Calculated properties

[r²SCAN] Ga4As2BiP (I-4), biaxial ε_∥ = +1.6%, (110) plane: volume = 24.7 Å³ per atom
[LDA] mercury telluride (F-43m), 8 GPa: volume = 29.7 Å³ per atom [experiment: HgTe (F-43m) at ambient pressure: volume = 33.50 Å³/atom (diffraction)]
[EAM (force field)] PtNiCuAl3 (P3m1), -2.4% [1-100] uniaxial strain: volume = 14.3 Å³ per atom
[LDA] Al2B3N5 (I-4m2): volume = 7.4 Å³ per atom
[PET-MAD-S 1.6 (machine-learned potential)] magnesium metagermanate (C2/m): volume = 10.8 Å³ per atom [experiment: MgGeO3 (C2/c): volume = 10.88 Å³/atom (293 K, diffraction)]
[PBEsol] Sr2PdH4 (I4/mmm): volume = 14.3 Å³ per atom
[SCAN+rVV10] vanadium aluminum carbide MAX phase (P63/mmc), +4.5% [1-100] uniaxial strain: volume = 12.0 Å³ per atom
[PBEsol] SiSn (P63mc), -1% biaxial strain in the (0001) plane: volume = 26.5 Å³ per atom
[r2SCAN+D3(BJ)] HfSnSe2Te2 (C2/m): volume = 28.4 Å³ per atom
[WC] TiPd5Sb (P4/mmm): volume = 16.6 Å³ per atom
[AM05] Hf2WSi6 (C222): volume = 14.7 Å³ per atom
[Stillinger-Weber (force field)] Cd5HgS4Te2 (P1): volume = 27.6 Å³ per atom
[r²SCAN] Hg2Zn3SSe4 (R3m), biaxial ε_∥ = +1.2%, (11-20) plane: volume = 25.0 Å³ per atom
[PBEsol] NaCl-type cadmium sulfide: volume = 19.7 Å³ per atom [experiment: CdS (F-43m): volume = 24.81 Å³/atom (diffraction)]
[PET-MAD-S 1.6 (machine-learned potential)] Y2AuPd (Fm-3m): volume = 22.3 Å³ per atom
[SevenNet-l3i5 (machine-learned potential)] MgV2S4 (C2/m): volume = 16.8 Å³ per atom
[PBEsol] MgZn2N2 (P-3m1): volume = 10.8 Å³ per atom
[r²SCAN] Al2Tl2SSe3 (P3m1), biaxial ε_∥ = -3%, (0001) plane: volume = 22.1 Å³ per atom
[PBEsol] B19 VPt (Pmma): volume = 13.8 Å³ per atom [experiment: VPt (P4/mmm): volume = 14.08 Å³/atom (diffraction)]
[PBEsol] Hf2N2Se (P63/mmc): volume = 14.6 Å³ per atom
[PBEsol] WC-type tantalum carbide: volume = 11.3 Å³ per atom [experiment: TaC (Fm-3m): volume = 11.04 Å³/atom (diffraction)]
[r²SCAN] CaCd2ZnSe4 (R3m), at 4 GPa: volume = 26.7 Å³ per atom
[r2SCAN+D3(BJ)] In2AlAs2Sb (I-4m2), at 4.5 GPa: volume = 26.3 Å³ per atom
[LDA] Mg2STe (I-42d): volume = 26.9 Å³ per atom